Simulation summary

DyAgSe2 (space group P2_12_12_1, #19) by r2SCAN → ε(0) 16.9
SrWN3 (space group P1, #1) by r2SCAN → ε(0) 16.4
Ba6TeSe3S2 (space group C2/m) by r²SCAN and r²SCAN+rVV10 → ε(0) 12.8
Na2CuP (space group Cmcm) by r2SCAN → ε(0) 14.4
C8H4O4Sn (space group C2) by r²SCAN and r²SCAN+rVV10 → ε(0) 5.7
1:2 ordered perovskite Ba3CaTa2O9 by r2SCAN → ε(0) 45.2; vs measured: static permittivity 30 (ceramic, at microwave frequency)
Cs2Li3I5 (space group C2/m, #12) by r²SCAN and r²SCAN+rVV10 → ε(0) 8.7
AgMgP2O7 (space group C2, #5) by r²SCAN and HSE06 → ε(0) 9.6
olivine-type Mn2SnSe4 by r²SCAN+rVV10 and PBEsol+U → ε(0) 16.1
o-SiP2 (space group Pnma, #62) by r²SCAN and r²SCAN+rVV10 → ε(0) 9.2; vs measured: SiP2 (orthorhombic layered, Pnma): static permittivity 8.1 (film, along c, Hall carrier density versus top gate voltage)
BaCu2HfS4 (space group I222, #23) by r2SCAN → ε(0) 13.0
IO2F (space group P2_12_12_1, #19) by r²SCAN and r²SCAN+rVV10 → ε(0) 11.5
rhombohedral Bi2Se3 (space group R-3m, #166) by r²SCAN and r²SCAN+rVV10 → ε(0) 57.9; vs measured: static permittivity 113 (rhombohedral tetradymite, in the basal plane)
Sr3TbRhO6 (space group R-3c) by r2SCAN → ε(0) 13.5
Na3Gd(CO3)3 (space group Ama2, #40) by r²SCAN and HSE06 → ε(0) 7.2
double perovskite La2NiPtO6 by r²SCAN+U and HSE06 → ε(0) 18.1
BaCu(CO3)F2 (space group Pbcm, #57) by r²SCAN and HSE06 → ε(0) 9.7
Ba2Cu2ZrS5 (space group C2/m) by r2SCAN → ε(0) 28.2
LiSmO2 (space group P2_1/c, #14) by r2SCAN → ε(0) 17.6
BaGa2GeS6 (space group P1, #1) by r2SCAN → ε(0) 13.1
C7H8MnO7 (space group P3_221, #154) by r²SCAN+rVV10 and HSE06 → ε(0) 4.7
BaAg2GeS4 (space group I-42m, #121) by r2SCAN (remark: has imaginary modes) → ε(0) 10.6
monoclinic InVO4 (space group C2/m, #12) by r2SCAN → ε(0) 9.6
TiV2O6 (space group Cm, #8) by r²SCAN+U and HSE06 → ε(0) 30.3
CrSbS4 (space group C2/m, #12) by r²SCAN+rVV10 and PBEsol+U → ε(0) 14.4
VB2O4 (space group C2/c, #15) by r²SCAN+U and HSE06 → ε(0) 6.8
ScTaO4 (space group Pnc2, #30) by r2SCAN → ε(0) 24.3
CuMg2GaS4 (space group I-42m, #121) by r2SCAN → ε(0) 7.6
V2O5 (space group Cc, #9) by r2SCAN → ε(0) 25.0; vs measured: V2O5 (Pmmn): static permittivity 13.84
Ba3As2O6 (space group P-1) by r2SCAN → ε(0) 14.2
Fe5O8 (space group C2/m) by r²SCAN+U and HSE06 → ε(0) 16.8
KErS2 (space group R-3m) by r²SCAN and r²SCAN+rVV10 → ε(0) 10.8